compound; symmetry; theory; volume [Å³/atom]; measured
Cu1 Li3 O3; P4_2/mnm; r2SCANh; 9.5; -
Cu4 Dy4 K2 S9; C2/m; PBE; 21.5; volume 21.20 Å³/atom (diffraction)
Ca7 N9 Nb1 Si2; P2_1/m; r2SCAN; 14.0; -
Cl1 Pd1 S1; C2/m; r2SCAN+rVV10; 21.1; -
Fe2 O9 Sr3 Te1; P-3c1; r2SCAN; 12.3; -
Tm2Pd3Si5; Ibam; PBE; 16.9; -
Ba2Ca2Mn3O9; P3; r2SCAN; 13.3; -
Al5C3N; P63/mmc; PBE; 11.3; Al5C3N (P63mc): volume 11.22 Å³/atom (diffraction)
Cd2 In1 Li1 Te4; I-42m; HSE06; 34.5; -
zircon-type ScVO4; I41/amd; r2SCAN; 11.7; volume 11.79 Å³/atom (296 K, diffraction)
As1 O6 Rb2 V1; P2_1; r2SCAN; 19.8; -
Fe2 I6 Ti1; C2/m; r2SCAN+U+rVV10; 33.1; -
Li1 S2 Sc1; I4_1/amd; r2SCAN; 17.8; -
Cs3 F6 Tl1; I4/mmm; r2SCAN; 24.4; volume 22.22 Å³/atom (diffraction)
C1 K4 O5; P-1; r2SCAN; 18.1; -
C1 Si1; P-6m2; PBE; 10.7; C1 Si1 (R3m): volume 10.33 Å³/atom (diffraction)